First-principles data

In experiments on undoped MgSc2S4 (Fd-3m), the band gap is 3.0 eV (powder, 300 K, optical). Within HSE06 hybrid DFT, an yttrium substitutional on scandium in MgSc2S4 (space group No. 141) (1/8 substitution) is found to have a calculated widest gap near the Fermi level of 2.646 eV and a calculated gap between filled and empty levels of 2.646 eV. Within GGA-PBEsol, the (100) ferroelectric orthorhombic ZrO2 surface (d_slab = 10.5 Å) is found to have an ionization potential of 7.3 eV. Within GGA-PBE, the (001) MgFe2O3 surface (space group No. 139) (d_slab = 19.3 Å) is found to have a density of states within about 0.2 eV of the Fermi level of 0.479 states/eV per atom, a spin polarisation near the Fermi level of -87.92 % and a largest spin moment on one atom of 3.567 μB. Within GGA-PBE, the (10-10) NbTa2O6 surface (space group No. 164) (d_slab = 12.6 Å) is found to have a surface energy of 0.2 J/m². A neutral boron vacancy defect in MoB4 (space group No. 71) (B-rich case, periodic cell with 40 atoms) was studied in GGA-PBEsol, where its defect formation energy equals 2.5 eV. A silicon substitutional on aluminum (4-fold site) in ScAl3C3 (space group No. 194) (1/18 substitution) was studied in PET-OMat-S (machine-learned potential), where its substitution energy equals 0.4 eV. Within GGA-PBE, the (11-20) Mg2HgZn2Te5 surface (space group No. 160) (d_slab = 6.8 Å) is found to have a surface energy of 0.2 J/m². A nitrogen substitutional on oxygen (next to 2 Fe and 1 Nb) in FeNbO4 (space group No. 65) (+2% (001) epitaxial strain ({001} in tetragonal indexing), dopant fraction 1/16) was studied in GGA-PBEsol (remark: not the ground state), where its net spin moment of the cell equals 17 μB and its largest spin moment on one atom equals 3.589 μB. A nanosheet of Cd2AsI (space group No. 156) (1L) was studied in HSE06 hybrid DFT, where its calculated smallest direct gap equals 1.073 eV. In experiments on the (10-10) surface of ZnO (P63mc), the ionisation energy is 7.82 eV ((10-10) face). The (10-10) surface of wurtzite ZnO (space group P63mc) (5.6 Å film) was studied in PW91, where its ionization potential equals 6.1 eV. Within DFT-LDA, Pt6SiGe2 (space group No. 174) is found to have a density of states within about 0.4 eV of the Fermi level of 0.219 states/eV per atom. Within r2SCAN meta-GGA, the (010) surface of TaNbAsP (space group Imm2) (3.4 Å film) is found to have an electron affinity of 4.9 eV. Within r²SCAN+rVV10, a lead substitutional on antimony (site 1 of 2) in GeSb2S4 (space group No. 160) (1/8 substitution) (remark: doubtful: it includes the strain energy of another functional's geometry) is found to have a substitution energy of -0.8 eV. Within r²SCAN+D4, the (11-20) Cd3S2Se surface (space group No. 164) (d_slab = 7.7 Å) is found to have an electron affinity of 4.7 eV. the (10-11) hexagonal La2O2S surface (d_slab = 6.2 Å) was studied in r2SCAN meta-GGA, where its ionization potential equals 5.0 eV. Within PET-OMat-S (machine-learned potential), the (11-20) surface of VSe (space group P63/mmc) (3.6 Å film) (remark: not the ground state) is found to have a surface energy of 0.4 J/m². Within GGA-PBE, the (100) GeSi5 surface (space group No. 44) (slab thickness 7.8 Å, H-passivated) is found to have an ionization potential of 4.7 eV. S substituting for Cl in rock-salt KCl (space group Fm-3m) (1 in 16) was studied in GGA-PBE (remark: doubtful: it includes the strain energy of another functional's geometry), where its substitution energy equals 3.5 eV. Within PW91, the (10-10) TiMoC2 surface (space group No. 166) (d_slab = 5.3 Å) is found to have a density of states within about 0.2 eV of the Fermi level of 0.544 states/eV per atom. Within PET-OMat-S (machine-learned potential), Si2CGe (space group No. 31) is found to have a volume of 15 Å³ per atom. Ga2AlAs3 (space group No. 156) was studied in r²SCAN+D3(BJ) (remark: doubtful: it includes the strain energy of another functional's geometry), where its energy of formation equals -0.5 eV per atom. LaYScTl9 (space group No. 156) was studied in LAK (remark: doubtful: it includes the strain energy of another functional's geometry), where its energy of formation equals 0.0 eV per atom. the (100) Hf5ZrN6 surface (space group No. 12) (d_slab = 13.5 Å) was studied in r2SCAN meta-GGA, where its surface energy equals 1.6 J/m². Within rev-vdW-DF2, an yttrium substitutional on zirconium in ZrPtS2Se2 (space group No. 156) (1/4 substitution) is found to have a density of states within about 0.4 eV of the Fermi level of 0.209 states/eV per atom. Within GGA-PBE, the (11-20) InAlPSb surface (space group No. 160) (d_slab = 4.3 Å) is found to have a surface energy of 0.3 J/m². Within GGA-PBE, the (001) surface of MgCuO2 (space group I41/amd) (4.5 Å film) is found to have a surface energy of 0.6 J/m². Measurements on GaTe (C2/m) find a volume of 29.94 Å³/atom (diffraction). Within PBE+D3(BJ), hexagonal GaTe is found to have a volume of 30 Å³ per atom. Within DFT-LDA, the (0001) surface of WMo3 (space group R-3m) (4.6 Å film) (remark: doubtful: it includes the strain energy of another functional's geometry) is found to have a surface energy of 3.7 J/m². Experiment gives W (Im-3m) a = 3.165 Å (bcc, 298 K). Within DFT-LDA, W (space group No. 229) is found to have a lattice constant a of 3.143 Å. Measurements on TiN (Fm-3m) find a work function of 4.5 eV (approximate value). Within r2SCAN meta-GGA, the (110) rock-salt TiN surface (d_slab = 8.9 Å) is found to have a work function of 2.9 eV. Within r²SCAN+D3(BJ), a nanosheet of kawazulite (Bi2SeTe2) (layer count 2) is found to have an electron affinity of 4.5 eV. the (010) Mn2Fe3 surface (space group No. 69) (d_slab = 5.9 Å) was studied in GGA-PBEsol (remark: doubtful), where its surface energy equals 3.1 J/m².